ThBi2 (P4/nmm): theory against experiment

Volume: experiment: 31.27 Å³/atom (diffraction) | calculated: PET-OMat-S (machine-learned potential) 32.55 Å³/atom; r2SCAN+rVV10 31.74 Å³/atom; DFT (PBE) 32.44 Å³/atom; r2SCAN+SOC 32.2 Å³/atom; r2SCAN meta-GGA 32.24 Å³/atom; DFT (PBEsol) 30.97 Å³/atom
Lattice constant c: experiment: 9.308 Å (C38 (Cu2Sb type)); 9.3 Å (Fe2As type); 9.298 Å (diffraction) | calculated: r2SCAN meta-GGA 9.374 Å
Lattice constant a: experiment: 4.495 Å (C38 (Cu2Sb type)) | calculated: r2SCAN meta-GGA 4.542 Å